Calculated properties

[SevenNet-l3i5 (machine-learned potential)] Ru2CoNi3Al6 in Cmmm: bulk modulus B_0 = 193 GPa
[DFT-PBE] W2Nb2C3 in I4/mmm, neutral O interstitial, 35-atom cell, from the pure elements (remark: doubtful: it includes the strain energy of another functional's geometry): defect formation energy = -2.21 eV
[DFT-PBE] 4H-silicon carbide, neutral antisite C on the Si sublattice (site 2 of 2), 32-atom cell, C-rich: defect formation energy = 3.28 eV
[rev-vdW-DF2] orthorhombic InCr3O4Cl4 in Fmm2: ΔH_f = -1.65 eV atom⁻¹
[DFT-PBEsol] monoclinic ordered W0.6Mo0.4(100) in C2/m, 6.5 Å film (remark: doubtful: it includes the strain energy of another functional's geometry): γ_surf = 3.86 J/m²
[PBE+D3(BJ)] monoclinic InGaAlN3 in Cm: average electron effective mass = 0.16 mₑ
[DFT (LDA)] Al (aluminum), (111) surface plane, 11.6 Å film: γ_surf = 1.00 J/m² [lab value: Al (Fm-3m): mean surface energy 1.12 J/m²]
[DFT-PBE] hexagonal MnNiP in P-62m, neutral antisite Mn on the Ni sublattice, 27-atom cell: density of states N(E) averaged over approximately E_F ± 0.4 eV = 0.611 states/eV per atom, degree of spin polarisation around E_F = -39.57 %, M_tot per cell = 23.19 μB, largest local magnetic moment (spin contribution) = 2.508 μB
[r²SCAN+rVV10] VPt2Se6 in C2/m, sheet, 2 layers (remark: doubtful: the cells may differ in a second way, such as a distortion that only some of them made, so their differences needn't come from the stated change): largest local magnetic moment (spin contribution) = 1.375 μB
[DFT-PBEsol] MoPt2-type VPt2: density of states N(E) averaged over approximately E_F ± 0.2 eV = 0.712 states/eV per atom, average Fermi velocity = 4.500 10⁵ m/s
[DFT-PBEsol] monoclinic ordered NbAs0.25P0.75 in Cm: density of states N(E) averaged over approximately E_F ± 0.4 eV = 0.285 states/eV per atom
[MEAM (force field)] rhombohedral NiPd(11-20) in R-3m, 4.0 Å film: γ_surf = 1.61 J/m²
[HSE03] orthorhombic ordered Ge1.5Si1.5N4 in Imm2, neutral N monovacancy (site 3 of 4), 28-atom cell: theoretical largest energy gap near the Fermi level = 0.816 eV, theoretical energy separation between the highest filled and lowest empty states = 0.000 eV
[EAM (force field)] cubic Ag3Pd in Pm-3m: bulk modulus B_0 = 112 GPa
[DFT-PBE] orthorhombic Ti2AlSi3 in Amm2: density of states N(E) averaged over approximately E_F ± 0.2 eV = 0.353 states/eV per atom
[RPBE] C54 TiSi2 in Fddd, Nb substituting for Ti, 25% Nb: density of states N(E) averaged over approximately E_F ± 0.4 eV = 0.304 states/eV per atom
[DFT-r2SCAN] tetragonal In6AlGaSe8 in P-42m (remark: doubtful: it includes the strain energy of another functional's geometry): In3GaSe4–In3AlSe4 mixing energy (I-42m endmembers as reference) = 0.134 meV/atom
[r²SCAN+D3(BJ)] monoclinic H4SnN2F2 in C2/m: lattice constant a = 10.64 Å, b-axis lattice constant = 3.263 Å, lattice parameter c = 4.973 Å, ρ = 3.805 g/cm3, ⟨d_NN⟩ = 1.310 Å, β angle of the conventional unit cell = 107.5 degrees [lab value: a = 10.702, c = 5.05 Å (powder diffraction, on the paper's own axes)]
[DFT (LDA)] orthorhombic CsNC(010) in Amm2, 8.6 Å film: electron affinity χ = 1.57 eV
[DFT-PBE] CsCl-type ScAg(110), 9.6 Å film: density of states N(E) averaged over approximately E_F ± 0.2 eV = 1.060 states/eV per atom
[MACE-MPA-0 (machine-learned potential)] beta-germanium nitride, S substituting for N (site 1 of 2), 1 in 16: energy of substitution = 1.71 eV
[DFT-PBE] ordered Mg0.5Zn0.5Cl2, Cu substituting for Zn in a sheet, 25% Cu: M_tot per cell = 1 μB, largest local magnetic moment (spin contribution) = 0.524 μB
[DFT-PBEsol] orthorhombic ordered Zr0.5Ti0.5H in Pmmm, neutral H monovacancy, 32-atom cell, from the pure elements: defect formation energy = 1.23 eV
[DFT-PBEsol] rhombohedral ordered ZnS0.8Se0.2 in R3m, Ga substituting for Zn (site 4 of 5), 1 in 20 (remark: doubtful: the moment doesn't fit the electron count, so bands are partly filled on this k-mesh): M_tot per cell = 0.556 μB, largest local magnetic moment (spin contribution) = 0.135 μB
[DFT-PBE] monoclinic ordered Sc0.75In0.25N(010) in C2/m, 4.9 Å film: γ_surf = 2.53 J/m²
[revTPSS] trigonal ordered Sn0.25Si0.75 in P-3m1 (remark: doubtful: it includes the strain energy of another functional's geometry): ΔH_f = 0.16 eV atom⁻¹
[DFT-PBEsol] cubic RuSe2 (ruthenium diselenide) in Pa-3, (001) surface plane, 8.9 Å film: ⟨d_NN⟩ = 2.388 Å, distance between the top and bottom atomic planes of the slab = 7.297 Å, min. internuclear distance = 2.331 Å
[PET-MAD-S 1.6 (machine-learned potential)] WC-type niobium nitride(11-20) in P-6m2, 4.4 Å film: γ_surf = 3.20 J/m²
[DFT-r2SCAN] Cd4H5F3 in P-43m: average electronic part of the relative permittivity = 5.311, long-wavelength refractive index n_∞ averaged over polarisation directions = 2.305, optical birefringence (extraordinary minus ordinary) = 0.000
[DFT-r2SCAN] Ta3WMo2 in Amm2, (010) surface, 9.6 Å film: density of states N(E) averaged over approximately E_F ± 0.2 eV = 0.948 states/eV per atom
[DFT-PBEsol] Si2C in C2221 (remark: doubtful: it includes the strain energy of another functional's geometry): ΔH_f = 0.34 eV atom⁻¹
[HSE06@PBE] AlGa5Se6, neutral Ga monovacancy (site 3 of 3) in a sheet, 36-atom cell: theoretical largest energy gap near the Fermi level = 2.057 eV, theoretical energy separation between the highest filled and lowest empty states = 0.317 eV, M_tot per cell = 1.001 μB, largest local magnetic moment (spin contribution) = 0.151 μB